With DD-RSH-CAM, we obtain for CdSe (space group R3m) a calculated smallest direct gap of 1.902 eV. Experiment gives CdSe (hexagonal, P63mc) a band gap of 1.74 eV.
Calculations on Cd2Zn3S3Se2 (space group Imm2) (+1% biaxial strain in the (010) plane) with LDA yield a calculated smallest direct gap of 0.982 eV.
With LDA, we obtain for MoO3 (space group P63) (+2.4% biaxial strain in the (10-10) plane) a calculated smallest direct gap of 2.549 eV. In experiments on MoO3 (orthorhombic alpha-MoO3, Pnma), the smallest direct gap is 3.2 eV (nanostructure, diffuse reflectance spectroscopy).
Calculations on AgGaO2 (space group I-42d) with HSE06 yield a calculated smallest direct gap of 1.749 eV. Measurements on AgGaO2 (Pna21) find a band gap of 2.19 eV (powder).
With HSE06, we obtain for BaPb2F6 (space group Immm) (at 2.5 GPa) a calculated smallest direct gap of 6.291 eV.
With HSE06+D3(BJ), we obtain for BiSbAlS4Br (space group Cm) a calculated smallest direct gap of 2.196 eV.
Calculations on HfS2 (space group R-3m) (-0.5% uniaxial strain along [0001]) with GW (G0W0@r²SCAN) yield a calculated smallest direct gap of 3.358 eV.
Calculations on Al3NPAs (space group Imm2) (-0.5% uniaxial strain along [010]) with r²SCAN0 yield a calculated smallest direct gap of 2.129 eV.
With TM, we obtain for ordered PbBeS0.5Se1.5 (space group P3m1) (remark: doubtful: the gap is so narrow that the bands may be crossed or inverted) a calculated smallest direct gap of 0.712 eV.
With BEEF-vdW, we obtain for In2Zn3O6 (space group R3m) a calculated smallest direct gap of 0.688 eV. Experimentally, In2Zn3O6 (lamellar, wurtzite-type ZnO slabs interspersed with InO3 lamella, R-3m) has a band gap of 2.6 eV.
With rev-vdW-DF2, we obtain for HgPbS2 (space group P3m1) a calculated smallest direct gap of 0.560 eV.
Calculations on ordered BaMg0.5Cd0.5ZnSe3 (space group C2/m) with MVS yield a calculated smallest direct gap of 2.772 eV.